DFT results

hexagonal Sc3NiGa3Ge2 (P-62m)
functional: PBEsol
electrical resistivity at 300 K: 37.0 μΩ·cm

tetragonal LaAuZnGa2 (I-4m2), on the lattice of LaCuZnGa2
functional: PBEsol
electrical resistivity at 300 K: 14.8 μΩ·cm

Y2PtAu (Amm2)
functional: r2SCAN
electrical resistivity at 300 K: 19.8 μΩ·cm

vanadium aluminum carbide MAX phase (P63/mmc)
functional: PBEsol
electrical resistivity at 300 K: 16.3 μΩ·cm
measured: resistivity = 25 μΩ cm (300 K)

hexagonal ZrWN2 (P-6)
functional: PBEsol
electrical resistivity at 300 K: 39.6 μΩ·cm

Sc2SbS (R-3m)
functional: r2SCAN
electrical resistivity at 300 K: 40.3 μΩ·cm

hexagonal NbRuIr (P63/mmc)
functional: PBEsol
electrical resistivity at 300 K: 26.1 μΩ·cm

trigonal WV3N4 (P3m1)
functional: r2SCAN
electrical resistivity at 300 K: 113.0 μΩ·cm

rhombohedral Pt5Zn3 (R-3m)
functional: r2SCAN
electrical resistivity at 300 K: 11.2 μΩ·cm

cubic YAu2In (Fm-3m), on the lattice of ZrAu2In
functional: PBEsol
electrical resistivity at 300 K: 16.7 μΩ·cm

Zr4AuGe (I422)
functional: r2SCAN
electrical resistivity at 300 K: 119.8 μΩ·cm

trigonal WMoRhAl9 (P312)
functional: PBEsol
electrical resistivity at 300 K: 45.9 μΩ·cm